Relaxed structures from a DFT study of interstitial P in LiTaO3 (R3c)

They can include metastable forms and reference structures, such as a clean host or a free molecule. Learned potentials proposed many of the starting structures, and made any amorphous part.

A periodic cell (Li38O114PTa38, charge +5), relaxed in r2SCAN with forces of up to 0.11 eV/Å left:
191
Lattice="7.706 10.3812 4.6005 12.8434 -1.483 -4.6005 -5.1374 11.8642 -4.6005" pbc="T T T"
Li 7.72 10.391 -9.129
O 8.348 8.953 -7.519
O 6.157 10.555 -7.52
O 8.654 11.686 -7.499
Li 5.165 8.902 -6.935
Li 10.252 8.881 -6.889
Li 7.664 13.347 -6.866
Ta 10.304 5.91 -6.17
Ta 2.562 10.422 -6.162
Ta 7.752 10.425 -6.197
Ta 10.203 14.798 -6.137
O 11.904 14.644 -5.258
O 12.294 3.056 -5.243
O 9.3 4.595 -5.197
O 6.812 5.718 -5.206
O 11.974 5.725 -5.207
O 9.647 7.438 -5.2
O 4.512 7.465 -5.216
O 11.832 9.048 -5.229
O 1.554 9.075 -5.215
O 6.729 9.065 -5.219
O -0.941 10.196 -5.22
O 4.214 10.2 -5.208
O 9.367 10.153 -5.206
O 1.915 11.942 -5.206
O 7.073 11.912 -5.206
O 12.208 11.902 -5.22
O 4.136 13.512 -5.204
O 9.289 13.503 -5.195
O 6.801 14.597 -5.23
O 9.635 16.36 -5.175
O 11.837 17.963 -5.176
Li 10.263 2.903 -4.56
Li 7.736 7.4 -4.643
Li 12.811 7.429 -4.62
Li -0.008 11.902 -4.644
Li 5.123 11.875 -4.56
Li 7.687 16.299 -4.563
Li 12.863 16.308 -4.565
Li 10.277 11.846 -4.531
Ta 5.231 8.935 -3.964
Ta -0.079 8.963 -3.965
Ta 10.269 -0.011 -3.883
Ta 7.741 4.444 -3.87
Ta 12.789 4.371 -3.926
Ta 10.316 8.86 -3.902
Ta -2.559 13.408 -3.903
Ta 2.554 13.381 -3.872
Ta 12.834 13.357 -3.882
Ta 7.666 13.339 -3.838
Ta 10.271 17.796 -3.791
Ta 15.438 17.768 -3.839
O 13.953 5.915 -3.084
O 10.908 1.549 -2.957
O 11.36 7.522 -2.96
O -1.92 14.98 -2.962
O 8.624 -0.22 -2.925
O 5.79 1.541 -2.882
O 3.584 3.124 -2.919
O 8.745 3.131 -2.918
O 13.857 3.127 -2.924
O 6.085 4.225 -2.91
O 11.258 4.291 -2.879
O 3.326 5.933 -2.942
O 8.339 5.982 -2.894
O 0.905 7.5 -2.941
O 6.108 7.598 -2.904
O -1.654 8.684 -2.915
O 8.64 8.696 -2.921
O 13.759 8.682 -2.924
O 3.471 8.813 -2.941
O 0.641 10.391 -2.904
O 5.777 10.441 -2.916
O 10.927 10.393 -2.9
O 16.065 10.353 -2.878
O -1.576 12.038 -2.924
O 8.71 12.024 -2.915
O 13.861 12.025 -2.948
O 3.572 12.058 -2.91
O 0.925 13.133 -2.893
O 6.044 13.145 -2.882
O 11.195 13.117 -2.923
O 16.313 13.109 -2.914
O 3.191 14.911 -2.919
O 8.336 14.879 -2.915
O 13.478 14.887 -2.928
O 0.929 16.503 -2.876
O 6.15 16.479 -2.925
O 16.42 16.463 -2.883
O 3.48 17.577 -2.949
O 13.771 17.58 -2.915
O 11.25 16.48 -2.836
O 8.643 17.611 -2.834
O 10.924 19.303 -2.838
Li -0.101 5.851 -2.405
Li 5.254 5.891 -2.419
Li 2.549 10.504 -2.411
Li 7.717 1.496 -2.274
Li 7.698 10.409 -2.29
Li 12.864 10.419 -2.269
Li 5.118 14.838 -2.282
Li 10.26 14.805 -2.329
Li 15.419 14.817 -2.264
Li 7.686 19.304 -2.335
Li 10.3 5.933 -2.227
Li -0.013 14.854 -2.226
Ta 2.567 7.415 -2.101
Li 15.412 5.934 -1.72
Ta 0.021 2.895 -1.638
Ta 10.274 2.943 -1.558
Ta 5.143 3.007 -1.569
Ta 7.753 7.471 -1.637
Ta 10.286 11.802 -1.596
Ta -0.075 11.879 -1.638
Ta 5.1 11.852 -1.568
Ta 15.389 11.879 -1.556
Ta 2.59 16.325 -1.554
Ta 7.67 16.287 -1.558
Ta 12.88 16.298 -1.561
Ta 5.077 20.785 -1.597
Ta 18.043 7.371 -1.537
Ta 12.847 7.493 -1.537
Li 10.272 17.797 -0.785
O 11.865 6.097 -0.657
O 17.327 8.921 -0.656
O 1.937 0.075 -0.607
O 4.145 1.675 -0.6
O 1.657 2.762 -0.628
O 6.781 2.797 -0.596
O 4.468 4.544 -0.608
O 9.656 4.5 -0.633
O 6.618 6.161 -0.64
O 9.339 7.209 -0.619
O 14.485 7.203 -0.575
O 12.184 8.934 -0.595
O 7.053 8.956 -0.627
O 4.106 10.497 -0.608
O 9.243 10.542 -0.606
O 14.375 10.541 -0.627
O 19.553 10.552 -0.616
O 1.63 11.548 -0.642
O 11.913 11.649 -0.604
O 17.047 11.63 -0.631
O 6.753 11.655 -0.6
O 4.461 13.373 -0.591
O 9.62 13.371 -0.621
O 14.767 13.394 -0.601
O 1.55 15.012 -0.63
O 6.682 14.967 -0.601
O 11.86 14.979 -0.611
O 4.214 16.104 -0.603
O 9.342 16.089 -0.613
O 7.037 17.831 -0.608
O 1.94 17.873 -0.627
O 4.128 19.454 -0.605
O 1.641 20.573 -0.596
O 1.815 6.26 -0.453
O 3.946 7.341 -0.452
O 1.944 8.646 -0.453
Li 7.677 13.324 -0.056
Li 2.576 4.416 -0.019
Li 7.774 4.446 0.02
Li 5.16 8.921 -0.017
Li 15.405 8.919 0.036
Li 2.534 13.406 0.013
Li 12.858 13.359 0.044
Li 5.136 17.778 0.037
Li 10.257 8.908 0.07
P 2.57 7.417 0.584
Ta 10.256 14.73 0.637
Ta 5.236 5.925 0.674
Ta 10.283 5.935 0.717
Ta 7.648 10.362 0.699
Ta 2.526 10.471 0.673
Ta 5.113 14.803 0.735
Ta 12.854 10.421 0.762
O 3.313 6.163 1.517
O 3.281 8.687 1.516
O 5.966 10.131 1.639
O 5.776 7.473 1.676
O 10.898 7.475 1.677
O 8.671 9.07 1.701
O 13.851 9.07 1.686
O 11.192 10.174 1.686
O 8.342 11.898 1.678
O 6.142 13.514 1.712
O 8.662 14.64 1.699
O 5.754 16.347 1.693
Li 7.724 7.379 2.335
Li 10.305 11.857 2.317
Li 5.119 11.843 2.373

A periodic cell (Li16O48PTa16, charge +5), relaxed in r2SCAN with forces of up to 0.18 eV/Å left:
81
Lattice="5.1374 -8.8982 0 -5.1374 -8.8982 0 -5.1374 -2.9661 -9.201" pbc="T T T"
Ta -5.175 -14.745 -8.472
Ta -7.731 -10.447 -8.473
Ta -5.039 -5.908 -8.476
Ta -2.551 -10.363 -8.195
O -4.14 -16.123 -7.555
O -1.611 -15.005 -7.557
O -7.039 -8.86 -7.559
O -4.21 -19.511 -7.455
O -4.504 -13.248 -7.468
O -4.07 -7.232 -7.465
O -6.749 -15.001 -7.42
O -6.708 -11.683 -7.433
O -1.59 -11.749 -7.403
O -4.226 -10.503 -7.395
O -1.828 -8.848 -7.39
O -4.46 -4.414 -7.428
Li -5.04 -17.784 -6.893
Li -2.599 -13.389 -6.875
Li -7.684 -13.327 -6.872
Li -5.148 -8.813 -6.875
Ta -2.548 -16.302 -6.424
Ta 0.03 -11.937 -6.133
Ta -5.196 -11.825 -6.126
Ta -2.504 -7.351 -6.126
O -3.562 -17.535 -5.211
O -3.123 -14.808 -5.209
O -6.141 -13.173 -5.152
O -6.116 -7.644 -5.207
O -0.956 -13.206 -5.086
O -3.509 -12.084 -5.133
O -5.811 -10.329 -5.088
O -0.593 -10.339 -5.134
O -3.574 -8.682 -5.138
O -0.905 -7.563 -5.072
O -3.19 -5.858 -5.143
O -3.47 -3.169 -5.147
Li -5.071 -14.785 -4.925
Li -7.746 -10.341 -4.87
Li -5.117 -5.978 -4.863
Li -2.566 -10.373 -4.52
Li -2.575 -16.29 -3.996
Ta -2.651 -13.314 -3.904
Ta 0.032 -8.984 -3.922
Ta -5.066 -8.811 -3.906
Ta -2.556 -4.43 -3.883
O -4.233 -13.584 -2.888
O 0.913 -13.5 -2.857
O -1.946 -11.852 -2.872
O 1.079 -10.202 -2.892
O -4.148 -10.141 -2.865
O -1.566 -9.097 -2.864
O -4.51 -7.294 -2.895
O -1.572 -5.789 -2.855
O -1.864 -2.891 -2.869
O -1.785 -17.549 -2.692
O -1.853 -15.004 -2.687
O 1.126 -7.43 -2.684
Li -5.063 -11.829 -2.296
Li -0.029 -11.794 -2.29
Li -2.574 -7.457 -2.304
P 2.585 -7.397 -1.747
Ta 0.078 -14.718 -1.597
Ta 2.627 -10.465 -1.601
Ta -2.556 -10.367 -1.586
Ta -0.097 -5.917 -1.603
O -1.185 -16.165 -0.702
O 2.024 -8.651 -0.696
O 1.79 -6.285 -0.691
O -0.653 -13.265 -0.602
O -3.545 -11.696 -0.596
O 1.595 -11.605 -0.559
O -0.913 -10.557 -0.588
O -3.212 -8.84 -0.598
O -0.997 -7.266 -0.602
O -0.885 -1.677 -0.6
O -3.564 -6.144 -0.543
O -0.557 -4.455 -0.546
Li -2.556 -13.348 -0.08
Li -5.146 -8.876 -0.098
Li 0.021 -8.869 -0.062
Li -2.547 -4.431 -0.048

A periodic cell (Li38O114PTa38, charge +5), relaxed in r2SCAN with forces of up to 0.11 eV/Å left:
191
Lattice="7.706 10.3812 4.6005 12.8434 -1.483 -4.6005 -5.1374 11.8642 -4.6005" pbc="T T T"
Li 7.71 10.366 -9.156
O 8.353 8.942 -7.478
O 6.153 10.552 -7.502
O 8.641 11.657 -7.484
Li 5.168 8.887 -6.918
Li 7.733 13.358 -6.943
Li 10.287 8.919 -6.848
Ta 2.561 10.304 -6.227
Ta 10.347 14.855 -6.227
Ta 10.28 5.978 -6.144
Ta 7.715 10.415 -6.145
O 12.221 3.004 -5.224
O 9.271 4.627 -5.223
O 6.767 5.735 -5.22
O 11.938 5.741 -5.222
O 4.496 7.477 -5.2
O 9.628 7.485 -5.2
O 1.563 9.039 -5.216
O 6.71 9.075 -5.201
O 11.857 9.072 -5.191
O -0.918 10.148 -5.23
O 4.214 10.167 -5.226
O 9.355 10.194 -5.188
O 1.967 11.902 -5.183
O 7.026 11.926 -5.156
O 12.221 11.923 -5.23
O 9.259 13.545 -5.185
O 4.168 13.575 -5.224
O 6.712 14.615 -5.225
O 11.943 14.625 -5.217
O 9.641 16.358 -5.227
O 11.83 17.947 -5.2
Li 5.096 11.857 -4.897
Li 7.736 16.276 -4.894
Li 10.277 2.964 -4.741
Li 7.713 7.439 -4.593
Li 12.856 7.421 -4.555
Li -0.017 11.828 -4.562
Li 10.315 11.863 -4.562
Li 2.558 7.398 -4.529
Li 12.866 16.307 -4.531
Ta 2.587 13.242 -3.954
Ta 7.789 13.411 -3.951
Li 5.134 14.83 -4.043
Ta 10.262 -0.061 -3.922
Ta 7.667 4.487 -3.923
Ta 12.903 4.463 -3.922
Ta -0.014 8.905 -3.87
Ta 5.118 8.898 -3.936
Ta 10.296 8.917 -3.861
Ta -2.558 13.318 -3.861
Ta 12.846 13.326 -3.872
Ta 10.288 17.775 -3.937
Ta 15.44 17.813 -3.831
O 10.961 1.512 -2.977
O 8.678 3.098 -2.973
O 11.191 4.282 -2.977
O 8.646 -0.216 -2.897
O 5.78 1.517 -2.884
O 3.573 3.125 -2.878
O 13.848 3.143 -2.898
O 6.069 4.225 -2.898
O 3.202 5.989 -2.924
O 8.336 5.966 -2.896
O 13.473 5.98 -2.901
O 1.025 7.598 -2.908
O 6.137 7.596 -2.918
O 11.273 7.583 -2.883
O -1.645 8.703 -2.904
O 3.523 8.724 -2.887
O 8.642 8.685 -2.895
O 13.769 8.69 -2.876
O 0.644 10.443 -2.932
O 5.835 10.493 -2.944
O 10.902 10.454 -2.908
O 16.061 10.464 -2.93
O -1.529 12.025 -2.909
O 3.611 12.016 -2.918
O 13.84 12.015 -2.907
O 8.637 12.085 -2.877
O 11.187 13.127 -2.932
O 1.015 13.174 -2.875
O 16.302 13.188 -2.888
O -1.933 14.867 -2.896
O 8.343 14.912 -2.919
O 13.459 14.879 -2.908
O 1.035 16.395 -2.941
O 11.236 16.481 -2.888
O 16.449 16.451 -2.929
O 3.469 17.564 -2.913
O 8.548 17.598 -2.944
O 13.764 17.57 -2.924
O 10.906 19.309 -2.917
O 5.896 13.576 -2.742
O 3.679 14.801 -2.741
O 5.847 16.109 -2.742
Li 7.709 1.455 -2.35
Li 0.049 5.939 -2.264
Li 5.12 5.912 -2.319
Li 10.253 5.942 -2.342
Li 15.408 5.957 -2.321
Li 7.764 10.393 -2.279
Li -0.016 14.773 -2.281
Li 10.281 14.795 -2.253
Li 15.383 14.864 -2.265
Li 7.669 19.321 -2.279
Li 2.541 10.393 -2.25
Li 12.822 10.376 -2.248
Ta 10.281 2.963 -1.856
P 5.14 14.829 -1.805
Ta 2.579 7.447 -1.595
Ta 18.01 7.389 -1.596
Ta 7.65 7.462 -1.626
Ta 5.178 11.748 -1.637
Ta 0.024 11.86 -1.567
Ta 10.269 11.882 -1.567
Ta 2.453 16.334 -1.639
Ta 12.813 16.3 -1.595
Ta 7.788 16.403 -1.637
Ta 5.127 20.743 -1.567
Ta 0.042 2.938 -1.544
Ta 5.166 2.939 -1.546
Ta 12.812 7.4 -1.543
Ta 15.372 11.84 -1.544
O 4.563 13.582 -0.759
O 6.51 14.951 -0.759
O 4.35 15.952 -0.758
O 1.933 0.025 -0.591
O 4.155 1.631 -0.588
O 1.673 2.749 -0.6
O 6.819 2.782 -0.556
O 9.678 4.434 -0.626
O 4.51 4.481 -0.601
O 11.849 6.049 -0.553
O 1.589 6.102 -0.618
O 6.702 6.098 -0.626
O 4.232 7.198 -0.599
O 9.329 7.174 -0.584
O 14.476 7.201 -0.601
O 12.184 8.933 -0.589
O 17.339 8.919 -0.619
O 1.962 8.962 -0.602
O 7.051 8.957 -0.616
O 14.393 10.523 -0.601
O 19.557 10.519 -0.621
O 4.168 10.612 -0.582
O 9.253 10.551 -0.629
O 1.671 11.64 -0.616
O 17.046 11.642 -0.623
O 6.785 11.693 -0.612
O 11.904 11.66 -0.591
O 9.636 13.418 -0.616
O 14.748 13.394 -0.62
O 1.602 14.971 -0.611
O 11.81 15.009 -0.602
O 9.277 16.095 -0.582
O 1.976 17.777 -0.582
O 7.033 17.822 -0.612
O 4.114 19.427 -0.615
O 1.649 20.514 -0.603
Li 7.727 4.484 -0.347
Li 2.591 4.429 0.008
Li 10.258 8.928 0.039
Li 15.388 8.887 0.006
Li 2.559 13.336 -0.001
Li 7.72 13.342 -0.008
Li 12.834 13.349 0.045
Li 5.136 17.806 -0.006
Li 5.132 8.914 0.07
Ta 10.178 5.967 0.649
Ta 5.152 5.946 0.665
Ta 7.725 10.389 0.73
Ta 12.818 10.384 0.739
Ta 2.541 10.391 0.769
Ta 10.28 14.797 0.769
Ta 5.14 14.828 0.949
O 3.514 5.717 1.683
O 5.799 7.418 1.711
O 10.906 7.367 1.722
O 3.591 9.063 1.677
O 8.727 9.051 1.668
O 13.847 9.069 1.705
O 6.073 10.145 1.693
O 11.184 10.142 1.693
O 8.365 11.903 1.696
O 6.118 13.45 1.711
O 8.597 14.604 1.672
O 5.845 16.363 1.711
Li 5.124 11.817 2.335
Li 7.735 7.433 2.35
Li 10.29 11.842 2.353

A periodic cell (Li16O48PTa16, charge +2, net moment 1 μB), relaxed in HSE06 with forces of up to 0.12 eV/Å left:
81
Lattice="5.1374 -8.8982 0 -5.1374 -8.8982 0 -5.1374 -2.9661 -9.201" pbc="T T T"
Li -2.575 -7.423 -9.191
Ta -7.424 -10.399 -8.661
Ta -5.189 -14.79 -8.505
Ta -5.167 -5.926 -8.506
P -5.167 -18.388 -8.434
Ta -2.773 -10.421 -8.449
O -4.219 -19.541 -7.851
O -4.548 -13.239 -7.559
O -7.112 -8.861 -7.571
O -4.566 -4.342 -7.581
O -4.122 -16.019 -7.502
O -6.798 -15.05 -7.522
O -1.664 -15.017 -7.549
O -6.75 -11.71 -7.507
O -4.364 -10.566 -7.525
O -2.23 -8.812 -7.54
O -4.224 -7.173 -7.46
O -1.66 -11.621 -7.447
Li -2.64 -4.434 -6.966
Li -2.646 -13.362 -6.931
Li -5.184 -8.851 -6.809
Li -0.002 -8.431 -6.468
Ta -2.551 -16.288 -6.214
Ta -5.164 -11.873 -6.157
Ta -0.056 -11.901 -6.178
Ta -2.655 -7.385 -6.173
O -3.62 -17.558 -5.264
O -0.578 -10.287 -5.296
O -3.511 -3.148 -5.29
O -3.162 -14.755 -5.223
O -6.141 -13.21 -5.223
O -0.976 -13.178 -5.2
O -3.516 -12.074 -5.231
O -5.799 -10.344 -5.205
O -3.616 -8.701 -5.185
O -6.079 -7.642 -5.244
O -1.012 -7.592 -5.195
O -3.266 -5.842 -5.209
Li -5.16 -5.98 -4.674
Li -2.616 -19.242 -4.641
Li -5.121 -14.868 -4.642
Li -2.56 -10.349 -4.635
Ta -2.561 -13.345 -3.892
Ta -5.175 -8.906 -3.871
Ta -0.021 -8.893 -3.867
Ta -2.529 -4.422 -3.947
O -1.927 -11.795 -2.972
O -1.66 -9.117 -2.969
O 0.626 -7.324 -2.992
O -1.949 -2.886 -2.963
O -1.674 -17.967 -2.917
O -1.557 -14.63 -2.88
O -4.203 -13.514 -2.926
O 0.949 -13.461 -2.914
O -4.166 -10.194 -2.897
O 0.99 -10.184 -2.927
O -4.567 -7.344 -2.916
O -1.568 -5.72 -2.931
Li -2.621 -16.299 -2.368
Li -2.608 -7.428 -2.425
Li -0.019 -11.778 -2.266
Li -0.029 -2.916 -2.286
Ta 0.117 -14.683 -1.705
Ta 0.055 -5.867 -1.667
Ta -2.575 -10.412 -1.622
Ta 2.565 -10.394 -1.615
O -3.309 -6.175 -0.785
O -0.653 -13.232 -0.67
O -0.927 -10.575 -0.658
O -3.118 -8.839 -0.693
O -0.829 -7.321 -0.662
O 1.676 -6.169 -0.692
O -0.934 -1.708 -0.67
O -3.574 -11.679 -0.612
O 1.553 -11.658 -0.629
O 1.948 -8.833 -0.629
O -0.618 -4.418 -0.629
O -0.873 -16.177 -0.407
Li -4.988 -9.096 -0.111
Li 2.578 -13.311 -0.003
Li 0.067 -9.025 -0.043

A periodic cell (Li16O48PTa16, charge +1), relaxed in HSE06 with forces of up to 0.11 eV/Å left:
81
Lattice="5.1374 -8.8982 0 -5.1374 -8.8982 0 -5.1374 -2.9661 -9.201" pbc="T T T"
Li -5.045 -11.952 -9.155
Ta -7.452 -10.365 -8.673
P -5.373 -18.498 -8.559
Ta -5.19 -14.826 -8.506
Ta -2.62 -10.42 -8.456
Ta -5.193 -5.904 -8.485
O -4.275 -19.442 -7.85
O -1.725 -15.004 -7.572
O -7.093 -8.845 -7.574
O -4.553 -4.296 -7.606
O -4.178 -16.12 -7.518
O -6.812 -15.052 -7.529
O -4.563 -13.293 -7.536
O -6.744 -11.668 -7.516
O -4.277 -10.628 -7.533
O -2.488 -8.721 -7.491
O -1.665 -11.726 -7.444
O -4.319 -7.062 -7.338
Li -7.746 -13.309 -6.951
Li -2.674 -13.369 -6.914
Li -5.109 -8.877 -6.853
Li 0.022 -8.582 -6.475
Ta -2.559 -16.295 -6.218
Ta -0.043 -11.907 -6.176
Ta -5.134 -11.848 -6.178
Ta -2.656 -7.371 -6.154
O -3.609 -17.577 -5.257
O -0.593 -10.279 -5.318
O -3.504 -3.12 -5.293
O -3.174 -14.754 -5.235
O -6.144 -13.178 -5.237
O -0.954 -13.177 -5.185
O -3.502 -12.076 -5.232
O -5.772 -10.325 -5.213
O -6.108 -7.635 -5.228
O -0.985 -7.607 -5.216
O -3.268 -5.804 -5.189
O -3.604 -8.673 -5.117
Li -2.583 -19.241 -4.617
Li -5.145 -14.844 -4.647
Li -2.567 -10.35 -4.618
Li -5.146 -5.979 -4.6
Ta -2.548 -13.354 -3.886
Ta -5.171 -8.895 -3.861
Ta -0.019 -8.887 -3.865
Ta -2.523 -4.417 -3.932
O -1.941 -11.779 -2.971
O -1.654 -9.104 -2.956
O 0.644 -7.336 -2.984
O -1.944 -2.87 -2.962
O -1.69 -17.974 -2.927
O -1.535 -14.617 -2.904
O -4.184 -13.509 -2.913
O 0.981 -13.466 -2.888
O -4.178 -10.182 -2.867
O 0.97 -10.202 -2.93
O -4.551 -7.326 -2.942
O -1.514 -5.707 -2.95
Li -2.596 -7.388 -2.447
Li -2.571 -16.282 -2.342
Li -0.023 -11.831 -2.263
Li -0.045 -2.909 -2.278
Ta 0.149 -14.719 -1.64
Ta -2.563 -10.408 -1.604
Ta 2.535 -10.376 -1.606
Ta 0.091 -5.877 -1.647
O -3.233 -6.15 -0.847
O -0.898 -16.342 -0.662
O -0.682 -13.197 -0.726
O -3.127 -8.828 -0.679
O 1.724 -6.175 -0.72
O -0.954 -1.714 -0.679
O -3.575 -11.663 -0.586
O 1.546 -11.675 -0.625
O -0.932 -10.559 -0.633
O 1.925 -8.852 -0.613
O -0.817 -7.302 -0.637
O -0.578 -4.423 -0.603
Li -4.977 -9.142 -0.169
Li -2.571 -13.336 -0.011
Li -2.546 -4.408 -0.023

A periodic cell (Li16O48PTa16, charge -2, net moment 1 μB), relaxed in HSE06 with forces of up to 0.26 eV/Å left:
81
Lattice="5.1374 -8.8982 0 -5.1374 -8.8982 0 -5.1374 -2.9661 -9.201" pbc="T T T"
Li -7.657 -7.423 -9.18
Ta -5.131 -14.724 -8.512
Ta -2.628 -10.44 -8.496
Ta -5.089 -5.909 -8.507
Ta -7.679 -10.304 -8.36
Li -5.105 -17.709 -7.962
O -4.421 -19.728 -7.798
O -6.869 -8.653 -7.726
O -4.069 -16.012 -7.573
O -6.727 -15.011 -7.491
O -1.558 -15 -7.484
O -4.477 -13.272 -7.478
O -1.898 -8.86 -7.54
O -4.078 -7.21 -7.486
O -6.752 -11.678 -7.411
O -1.657 -11.691 -7.436
O -4.206 -10.539 -7.446
O -4.523 -4.497 -7.37
Li -2.547 -13.374 -6.859
Li -5.101 -8.827 -6.94
Li -2.593 -4.443 -6.803
Ta -2.575 -16.301 -6.223
Ta -5.132 -11.858 -6.19
Ta -0.016 -11.736 -6.167
Ta -2.464 -7.477 -6.22
P -3.458 -18.496 -5.972
Li -5.078 -5.853 -5.568
O -3.166 -14.617 -5.371
O -5.97 -7.612 -5.276
O -0.995 -13.154 -5.222
O -6.15 -13.145 -5.17
O -5.677 -10.332 -5.163
O -3.499 -8.712 -5.2
O -0.874 -7.591 -5.171
O -3.139 -5.948 -5.206
O -3.576 -3.346 -5.154
O -3.536 -12.049 -5.142
O -0.875 -10.469 -5.028
Li -5.043 -14.76 -4.64
O -3.35 -16.874 -4.458
Li -2.682 -10.395 -4.499
Li -2.257 -1.784 -4.349
Ta 0.097 -8.947 -4.048
Ta -2.522 -13.365 -3.946
Ta -5.104 -8.817 -3.927
Ta -2.615 -4.544 -3.867
O -4.205 -13.694 -2.967
O -1.535 -18.056 -2.895
O -1.601 -14.699 -2.894
O -1.957 -11.892 -2.864
O -4.086 -10.182 -2.933
O 1.06 -10.206 -2.89
O -1.564 -9.154 -2.882
O -1.914 -2.965 -2.894
O 0.937 -13.532 -2.814
O -4.446 -7.398 -2.819
O -1.62 -5.792 -2.846
Li -2.681 -16.394 -2.685
O 0.414 -7.539 -2.599
Li -5.082 -11.932 -2.35
Li -0.009 -11.823 -2.334
Li -2.496 -7.477 -2.184
Ta -0.048 -14.837 -1.625
Ta 2.622 -10.412 -1.584
Ta -2.558 -10.331 -1.635
Ta -0.001 -5.941 -1.57
Li -0.032 -8.798 -1.034
O -0.868 -10.59 -0.673
O -0.608 -4.326 -0.669
O -1.035 -16.108 -0.576
O -3.533 -11.668 -0.599
O 1.612 -11.678 -0.605
O 1.95 -8.866 -0.625
O -3.107 -8.84 -0.613
O -0.887 -1.631 -0.583
O -0.623 -13.335 -0.537
O -1.08 -7.18 -0.522
O 1.589 -6.117 -0.523
O -3.635 -6.139 -0.449
Li -5.061 -8.821 -0.156
Li -2.565 -13.344 -0.015

A periodic cell (Li16O48PTa16, charge -3), relaxed in HSE06 with forces of up to 0.17 eV/Å left:
81
Lattice="5.1374 -8.8982 0 -5.1374 -8.8982 0 -5.1374 -2.9661 -9.201" pbc="T T T"
Li -7.618 -7.439 -9.13
Ta -5.142 -14.721 -8.507
Ta -2.619 -10.437 -8.48
Ta -5.088 -5.907 -8.496
Ta -7.76 -10.332 -8.327
O -4.468 -19.939 -8.007
Li -5.085 -17.697 -7.926
O -6.914 -8.66 -7.678
O -4.101 -16 -7.538
O -6.739 -15.006 -7.487
O -1.563 -15.04 -7.511
O -4.486 -13.26 -7.487
O -1.88 -8.862 -7.532
O -4.076 -7.239 -7.504
O -6.758 -11.689 -7.403
O -1.676 -11.674 -7.395
O -4.215 -10.535 -7.441
O -4.514 -4.565 -7.295
Li -5.133 -8.831 -6.984
Li -2.513 -13.386 -6.931
Li -2.583 -4.459 -6.779
Ta -2.609 -16.343 -6.192
Ta -5.137 -11.854 -6.181
Ta 0.064 -11.664 -6.242
Ta -2.48 -7.479 -6.21
P -3.493 -18.571 -5.987
Li -5.088 -5.799 -5.571
O -3.087 -14.531 -5.467
O -6.119 -13.174 -5.166
O -0.943 -13.087 -5.184
O -3.526 -8.715 -5.197
O -6.002 -7.607 -5.246
O -0.913 -7.606 -5.158
O -3.143 -5.96 -5.193
O -3.549 -12.01 -5.115
O -0.84 -10.443 -5.05
O -5.698 -10.34 -5.148
O -3.532 -3.362 -5.143
Li -4.922 -14.846 -4.642
Li -2.632 -10.366 -4.508
O -3.505 -16.588 -4.424
Li -2.283 -1.735 -4.307
Ta 0.14 -8.939 -4.054
Ta -2.481 -13.351 -4.01
Ta -5.119 -8.821 -3.921
Ta -2.589 -4.532 -3.872
O -4.176 -13.769 -2.985
O -1.568 -18.035 -2.894
O -1.572 -14.676 -2.916
O -1.955 -11.886 -2.866
O -4.118 -10.181 -2.913
O 1.089 -10.22 -2.892
O -1.583 -9.185 -2.942
O -1.888 -2.968 -2.879
O 0.966 -13.537 -2.796
O -4.458 -7.417 -2.784
O -1.615 -5.812 -2.842
Li -2.706 -16.331 -2.684
O 0.382 -7.633 -2.478
Li -0.008 -11.823 -2.399
Li -5.051 -11.982 -2.335
Li -2.469 -7.51 -2.197
Ta -2.535 -10.342 -1.666
Ta -0.057 -14.814 -1.625
Ta 2.615 -10.418 -1.567
Ta -0.012 -5.964 -1.566
Li -0.051 -8.765 -0.91
O -0.855 -10.579 -0.675
O -3.043 -8.819 -0.676
O -0.589 -4.324 -0.676
O -1.077 -16.092 -0.61
O -3.531 -11.654 -0.597
O 1.621 -11.69 -0.585
O 1.955 -8.895 -0.578
O -0.882 -1.621 -0.572
O -0.644 -13.315 -0.542
O -1.115 -7.129 -0.463
O 1.582 -6.126 -0.51
Li -5.037 -8.799 -0.424
O -3.682 -6.122 -0.396
Li 2.547 -4.447 -0.015
